Crystal	Symmetry	System	Theory	Remark	Result	measured
ZrN	P-62m	-	TPSS	-	density of states N(E) averaged over approximately EF ± 0.2 eV 0.694 states/eV per atom	-
InAl4Sb5	I-4	-	r²SCAN	-	C13 39.33 GPa; C33 81.53 GPa; C44 38.54 GPa; isotropic Poisson ratio (VRH) 0.262; estimated Vickers hardness (empirical correlation) 4.563 GPa; longitudinal acoustic velocity (polycrystalline average) 4.552 km/s	-
Sc6OsRu3Au2	I4mm	-	r²SCAN	-	ΔEf -0.74 eV/atom	-
Cu3AsTe4	I-42m	-	HSE06	-	calculated band-gap energy 0.00 eV	-
B2 NiMn	Pm-3m	-	r2SCAN-L	-	density of states N(E) averaged over approximately EF ± 0.2 eV 0.716 states/eV per atom; average Fermi velocity 3.313 10⁵ m/s; degree of spin polarisation around EF -56.51 %; maximum local spin moment 3.697 μ_B	-
KNaS	P6_3/mmc	-	LDA	doubtful: it relaxed to a cell whose proportions differ from the given one's by over 8%	average volume per atom 23.1 Å3/atom	-
NaGaTe2	I4/mcm	-	r²SCAN	without LO-TO splitting	maximum zone-center phonon frequency (no LO-TO splitting) 230 1/cm	-
ordered ScTe0.5Se0.5	P-6m2	+4.5% uniaxial strain along [0001]	LDA	-	density of states N(E) averaged over approximately EF ± 0.2 eV 0.847 states/eV per atom; average Fermi velocity 2.973 10⁵ m/s; σ_uniaxial (tensile > 0) 3.288 GPa	-
NiSe	Fm-3m	-	PBEsol	-	ΔEf -0.17 eV/atom	NiSe (phase not stated): formation enthalpy -14.1 kcal/mol (298 K)
InGaNAs	Pmc2_1	-	PBEsol	-	Hill shear modulus 41.59 GPa; isotropic Young's modulus in the Voigt–Reuss–Hill (VRH) scheme 109.0 GPa; isotropic Poisson ratio (VRH) 0.310; estimated Vickers hardness (empirical correlation) 6.280 GPa; longitudinal acoustic velocity (polycrystalline average) 4.968 km/s; transverse acoustic velocity vT in polycrystalline form 2.607 km/s	-
ordered Cd0.5Zn0.5S0.5Se0.5	R3m	-4.5% uniaxial strain along [0001]	PBE0	-	calculated smallest valence-to-conduction band gap at the same k-point 2.488 eV	Cd0.5Zn0.5S0.5Se0.5 (wurtzite, P63mc): band gap 2.43 eV (film, 300 K, optical transmission)
Mg2HgBN3	P63/mmc	-	PET-OMat-S (machine-learned potential)	doubtful: the cell is unstable against strain in DFT	C44 24.55 GPa; isotropic Poisson ratio (VRH) 0.384; longitudinal acoustic velocity (polycrystalline average) 4.991 km/s; transverse acoustic velocity vT in polycrystalline form 2.168 km/s; Debye temperature ΘD from the average sound velocity 299.6 K	-
ScCu4Au	F-43m	-	PBEsol	-	isotropic Poisson ratio (VRH) 0.340; longitudinal acoustic velocity (polycrystalline average) 4.674 km/s; transverse acoustic velocity vT in polycrystalline form 2.302 km/s; Debye temperature ΘD from the average sound velocity 323.2 K	-
cubic ReO3	Pm-3m	at 12 GPa	PBEsol	-	density of states N(E) averaged over approximately EF ± 0.2 eV 0.200 states/eV per atom; average Fermi velocity 9.359 10⁵ m/s; Drude plasma energy ħω_p averaged over directions 6.051 eV; direction-averaged ρλ 12.55 10⁻¹⁶ Ω m²	ReO3 (Pm-3m): plasma energy 5.5 eV (by Drude analysis of optical data, on a bulk sample)
ordered PbS0.25Se0.25Te0.5	R3m	-	MACE-MPA-0 (machine-learned potential)	-	wavenumber of the lowest-lying optical phonon at the Brillouin zone centre (negative if imaginary) 21.13 1/cm	-
Ca2CdSeO6	R3	on the lattice of Ca2CdTeO6	HSE06	-	calculated band-gap energy 2.62 eV	-